Simulation summary

Formula, Space group, Case, Functional, Result, measured
InGaZnO4 (IGZO), "R3m, No. 160", uniaxial strain ε = -1.5% along [0001], DFT-PBEsol, unit cell dimension a 3.334 Å; lattice parameter c 25.41 Å; crystallographic density Dx 6.391 g/cc; mean NN distance 1.979 Å; min. Ga–1NN distance 1.925 Å; longest Ga–neighbour distance in the first coordination sphere 1.958 Å, "InGaZnO4 (R-3m): density 6.1 g/cm³ (single crystal, epitaxial film, X-ray reflectivity)"
Na2GeO3, Cmc21, -, DFT (r2SCAN), unit cell dimension a 10.86 Å; lattice parameter b 6.208 Å; lattice parameter c 4.879 Å; crystallographic density Dx 3.365 g/cc; mean NN distance 1.924 Å; min. Ge–1NN distance 1.725 Å, "a = 10.845, b = 6.224, c = 4.918 Å (diffraction, on the paper's own axes), density 3.31 g/cm³ (orthorhombic)"
CsInOS, "Pmm2, No. 25", -, DFT-PBE, unit cell dimension a 3.661 Å; lattice parameter b 4.146 Å; lattice parameter c 7.341 Å; crystallographic density Dx 4.408 g/cc; mean NN distance 2.415 Å; min. Cs–1NN distance 2.864 Å, -
Ba2SrTi3O9, "Cmmm, No. 65", uniaxial strain ε = -0.8% along [100], DFT (r2SCAN), unit cell dimension a 5.573 Å; lattice parameter b 16.86 Å; lattice parameter c 3.978 Å; crystallographic density Dx 5.774 g/cc; mean NN distance 2.137 Å; min. O–1NN distance 1.965 Å, -
SnGeSSe, "R3m, No. 160", -, DFT (r2SCAN), unit cell dimension a 3.980 Å; lattice parameter c 21.59 Å; crystallographic density Dx 5.088 g/cc; mean NN distance 2.674 Å, -
ordered Ta0.5Nb0.5P, "Pmm2, No. 25", uniaxial strain ε = -0.8% along [010], DFT-PBE, unit cell dimension a 3.335 Å; lattice parameter b 3.309 Å; lattice parameter c 5.775 Å; crystallographic density Dx 8.748 g/cc; mean NN distance 2.538 Å; min. Ta–1NN distance 2.536 Å, -
NbMo3S8, "P-6m2, No. 187", uniaxial strain ε = -1.5% along [0001], PBE+D3(BJ), unit cell dimension a 3.187 Å; lattice parameter c 23.61 Å; crystallographic density Dx 5.093 g/cc; mean NN distance 2.413 Å; min. S–1NN distance 2.404 Å; longest S–neighbour distance in the first coordination sphere 2.440 Å, -
wurtzite gallium arsenide, "P6_3mc, No. 186", -, DFT (LDA), unit cell dimension a 3.969 Å; lattice parameter c 6.544 Å; crystallographic density Dx 5.382 g/cc; mean NN distance 2.435 Å; min. As–1NN distance 2.435 Å; longest As–neighbour distance in the first coordination sphere 2.447 Å, "a = 3.989, c = 6.564 Å (powder); GaAs (F-43m): density 5.32 g/cm³ (semi-insulating)"